| Crystal | Symmetry | Case | Method | Remark | Result | experimental value |
|---|---|---|---|---|---|---|
| B6NP5 | Pmm2 | - | DFT (PBEsol) | without LO-TO splitting | maximum zone-center phonon frequency (no LO-TO splitting) 915 1/cm | - |
| HfIn3Ti6V2 | Cmmm, orthorhombic | - | DFT (PBEsol) | - | V/N 17.4 Å3/atom | - |
| RbHS (rubidium bisulfide) | P21/m, monoclinic | (010) in-plane biaxial strain of -1.5% | HSE06 hybrid DFT | - | calculated energy band gap 4.29 eV | - |
| Fe3V | Pm-3m, cubic | ε_[111] = -0.5%, uniaxial | CHGNet 0.3.0 (machine-learned potential) | - | V/N 11.1 Å3/atom | - |
| Ag3Ge2LiO6 | P21, monoclinic | - | r2SCAN meta-GGA | doubtful | orientationally averaged effective hole mass (harmonic average) 2.372 m_e | - |
| rhombohedral barium titanium oxide | - | (0001) biaxial strain, ε∥ = +2.4%, ε⊥ = 0 | DFT (PBEsol) | - | strain energy per atom 14.32 meV/atom; mean in-plane stress σ∥ (positive = tensile) 6.989 GPa | - |
| As2Ba3P | P-62m, hexagonal | - | PET-OMAD-S+D3(BJ) (machine-learned potential) | - | polycrystalline shear modulus in the Voigt-Reuss-Hill approximation 18.00 GPa; VRH Young's modulus 46.81 GPa; C11 58.23 GPa; C12 31.06 GPa; C13 29.50 GPa; C33 55.09 GPa | - |
| AlCuSTe | I212121, orthorhombic | - | DFT (PBEsol) | - | elastic Debye temperature θD 294.1 K | - |
| Ir2PdZr | P4/mmm, tetragonal | - | r2SCAN meta-GGA | - | formation enthalpy -0.73 eV atom⁻¹ | - |
| Ca2LaS3 | P-3m1, trigonal | - | PET-OMat-S (machine-learned potential) | - | incompressibility 62 GPa | - |
| C2Ge6PbSi7 | Imm2, orthorhombic | ε_[001] = +1.6%, uniaxial | r2SCAN+rVV10 | - | density of electronic states g(E) within roughly 0.4 eV on either side of the Fermi level 0.195 states/eV per atom | - |
| CaMg2P2 | P-3m1, trigonal | - | DFT (PBEsol) | - | lowest Γ-point phonon frequency excluding acoustic modes (imaginary reported as negative) 164.8 1/cm; direction-averaged optical dielectric constant 8.172; lattice thermal conductivity at room temperature, averaged over x, y and z 7.642 W m⁻¹ K⁻¹; phonon thermal conductivity κph in the plane normal to c at room temperature 7.715 W m⁻¹ K⁻¹; κL along the c axis at room temperature 7.497 W m⁻¹ K⁻¹; orientation-averaged phonon thermal conductivity at room temperature for isotopically pure material 7.831 W m⁻¹ K⁻¹ | - |
| HgSc2SeTe3 | P1, triclinic | - | vdW-DF-cx | - | electron effective mass m* 0.43 m_e | - |
| CdIn4MgO8 | F-43m, cubic | - | SCAN | doubtful: it includes the strain energy of another functional's geometry | formation enthalpy -1.93 eV atom⁻¹ | - |
| RuSeF | P3m1 | - | r2SCAN-L | doubtful: it includes the strain energy of another functional's geometry | formation enthalpy -0.82 eV atom⁻¹ | - |
| cubic gallium(III) antimonide | - | [001], [110] shear strain component = +3.6% | DFT (PBEsol) | - | lowest Γ-point phonon frequency excluding acoustic modes (imaginary reported as negative) 216.3 1/cm | - |
| NNb3Pt | Pmmm, orthorhombic | - | DFT (PBEsol) | - | formation enthalpy -0.74 eV atom⁻¹ | - |
| sulvanite-type copper tantalum telluride | - | - | DFT-LDA | - | calculated energy band gap 1.09 eV | - |
| CoNb2Ru3 | R-3m, rhombohedral | - | AM05 | doubtful: it includes the strain energy of another functional's geometry | formation enthalpy -0.08 eV atom⁻¹ | - |
| Li3SSe3Ta | R3m, rhombohedral | - | PET-MAD-S 1.6+D3(BJ) (machine-learned potential) | without LO-TO splitting | maximum zone-center phonon frequency (no LO-TO splitting) 453 1/cm | - |
| FeGeIrTi | I-4m2, tetragonal | - | PET-OMat-S (machine-learned potential) | - | C44 90.25 GPa; Poisson's ratio (Hill) 0.340; isotropic aggregate VP 5.408 km/s; polycrystalline transverse sound velocity 2.664 km/s; elastic Debye temperature θD 373.1 K | - |
| Ge3La2Pt | Imm2, orthorhombic | - | DFT-LDA | - | density of electronic states g(E) within roughly 0.2 eV on either side of the Fermi level 0.489 states/eV per atom | - |
| Lu2Se4Sr | Fd-3m, cubic | - | DFT (PBEsol) | without LO-TO splitting | maximum zone-center phonon frequency (no LO-TO splitting) 196 1/cm | - |
| K2Mg2PAs | P4mm | - | r2SCAN meta-GGA | - | crystallographic density Dx 2.497 g cm⁻³; mean NN distance 2.915 Å; unit-cell parameter a 4.494 Å; unit-cell parameter c 7.662 Å; average of the 13 shortest interatomic distances from the K site 3.601 Å | - |
| MgO2Zn | I41/amd, tetragonal | ε_[001] = -0.8%, uniaxial | HSE06 hybrid DFT | - | calculated minimum direct energy gap 4.905 eV | MgO2Zn (alloy, P63mc): band gap = 4.5 eV (film) |
| CaO6Pb2W | C2/m, monoclinic | - | HSEsol | - | V/N 13.8 Å3/atom | - |
| CsRb3SeTe | I212121, orthorhombic | - | DFT (PBEsol) | - | incompressibility 13 GPa | - |
| La2PdSi3 | Pmm2, orthorhombic | - | DFT (PBEsol) | - | V/N 21.3 Å3/atom | - |
| AsGaSZn | R3m, rhombohedral | (0001) in-plane biaxial strain of +1.5% | vdW-DF-cx | - | calculated minimum direct energy gap 1.061 eV | - |
| HfY3Zn4 | P4/mmm, tetragonal | - | DFT (PBEsol) | - | lowest Γ-point phonon frequency excluding acoustic modes (imaginary reported as negative) 53.48 1/cm; phonon-limited in-plane resistivity ρab at room temperature 77.40 uOhm cm; phonon-limited resistivity along the c axis at room temperature 140.0 uOhm cm; λep 0.672; electronic mean free path at room temperature 1.863 nm | - |
| AlAs4Ga3 | P-4m2, tetragonal | - | DFT (PBEsol) | - | lowest Γ-point phonon frequency excluding acoustic modes (imaginary reported as negative) 65.65 1/cm; lattice thermal conductivity at room temperature, averaged over x, y and z 30.07 W m⁻¹ K⁻¹; phonon thermal conductivity κph in the plane normal to c at room temperature 31.62 W m⁻¹ K⁻¹; κL along the c axis at room temperature 26.96 W m⁻¹ K⁻¹; orientation-averaged phonon thermal conductivity at room temperature for isotopically pure material 30.48 W m⁻¹ K⁻¹ | - |
| ZnIn2O4 | Cmcm | - | r2SCAN+D3(BJ)-ATM | - | V/N 11.6 Å3/atom | - |